Within r2SCAN, tetragonal BaHo2PdO5 (P4/mbm, no. 127) is found to have a net magnetic moment μ of 0.9 μB per atom.
A bismuth-on-vanadium substitution (Bi_V) in tetragonal gadolinium vanadate (I41/amd, no. 141) (1 in 6) was studied in RS-DDH, where its theoretical largest energy gap near the Fermi level equals 4.063 eV, its theoretical E_LUMO − E_HOMO equals 4.063 eV, its net magnetic moment of the simulation cell (spin only) equals 42 μ_B and its largest atomic spin magnetic moment equals 6.947 μ_B.
Within r2SCAN, Ba3Os2RuRh3P6 (F222) is found to have an average distance between Os and its 4 nearest neighbours of 2.328 angstrom.
hexagonal Zr3CoRuSn3 (P-62c, no. 190) was studied in BLYP (remark: doubtful: it includes the strain energy of another functional's geometry), where its mixing enthalpy with respect to P-62m Zr3Co2Sn3 and P-62m Zr3Ru2Sn3 equals 3.940 meV/atom.
Within AM05, orthorhombic Ag2AuSn (Cmcm, no. 63) (remark: doubtful: it includes the strain energy of another functional's geometry) is found to have an enthalpy of formation of 0.0 eV per atom.
Within PBEsol, monoclinic ordered Sr0.5Ca1.5AuO2Cl (Pm, no. 6) (remark: doubtful) is found to have an effective mass of electrons of 0.55 m0.
Within PBEsol, tetragonal LiBeSb (P4/nmm, no. 129) is found to have a cell volume per atom of 18 Å³ per atom. When LiBeSb (P63mc) is measured, the volume is 16.78 Å³/atom (diffraction).
Co2PtNiAl2 (P4mm) was studied in r2SCAN, where its enthalpy of formation equals -0.4 eV per atom.
tetragonal FePt2Ni (P4/mmm, no. 123) was studied in PBEsol, where its lattice parameter a equals 3.810 angstrom and its unit-cell edge length c equals 3.638 angstrom. In the lab, it shows a = 3.871, c = 3.635 Å (ferronickelplatinum).
Within DD-r²SCANH, an iodine-on-chlorine substitution (I_Cl) in monoclinic TlHClBr (Cm, no. 8) (1 in 8) is found to have a theoretical largest energy gap near the Fermi level of 5.732 eV and a theoretical E_LUMO − E_HOMO of 5.732 eV.
The (110) surface of TaWGe2Si2 (P4/mmm) (6.9 Å film) was studied in r2SCAN, where its E_vac − E_F equals 4.3 eV.
Within LDA, 6R-tantalum disulfide is found to have a density of states within about 0.4 eV of the Fermi energy of 0.544 states/eV per atom.
Within r2SCAN, Ca substituting for Mg in Mg3RhPd2Ga3 (P-62m) (1 in 9) is found to have a lattice parameter a of 7.012 angstrom, a unit-cell edge length c of 3.542 angstrom, an average bond length at the dopant site (13 nearest neighbors) of 3.108 angstrom and a relative change in volume per atom of 4.908 %.
monoclinic ScIrGa2 (P21/m, no. 11) was studied in r2SCAN (remark: doubtful: two programs disagree under PBEsol), where its lattice parameter b equals 6.595 angstrom.
Within PBEsol, a germanium-on-gallium substitution (Ge_Ga) (4-fold site) in orthorhombic CaCoGa4 (Cmcm, no. 63) (3.12% Ge) is found to have a density of states within about 0.4 eV of the Fermi energy of 0.496 states/eV per atom.
tetragonal LaScRhSi2 (I-4m2, no. 119) was studied in PBEsol, where its incompressibility equals 116 GPa.